DFT results

InSe [I4/mcm] by DFT-LDA => V/N 26 A^3/atom
Sr2TiBiSe6 [P4/mmm] by SevenNet-l3i5 (machine-learned potential) => V/N 30 A^3/atom
In7AlN7As [Pm] by PET-OMat-S (machine-learned potential) => V/N 17 A^3/atom
AlGaP2 [P3m1], -1% biaxial strain in the (0001) plane by PET-MAD-S 1.6 (machine-learned potential) => V/N 20 A^3/atom
EuOs2B2 [Fddd] by PBE+U => V/N 15 A^3/atom
CaTiMoO6 [P312], uniaxial strain ∥ [0001]: -2% by GGA-PBEsol => V/N 12 A^3/atom
PdIn [P-3m1] by r2SCAN meta-GGA => V/N 20 A^3/atom
Ni2Si [Fm-3m] by PET-OMat-S (machine-learned potential) => V/N 12 A^3/atom [observed: Ni2Si (P63/mmc): volume 10.51 Å³/atom (diffraction)]
Sr2HfSnO6 [P4/m] by MACE-MPA-0+D3(BJ) (machine-learned potential) => V/N 14 A^3/atom
Ca3Hg2 [P4/mbm], +0.75% biaxial strain in the (110) plane by GGA-PBE => V/N 31 A^3/atom
RuCo2Ni2Si10 [I4mm], pressure: 8 GPa by PET-MAD-S 1.6 (machine-learned potential) => V/N 13 A^3/atom
Ga4P3As [Pmm2] by PET-MAD-S 1.6 (machine-learned potential) => V/N 21 A^3/atom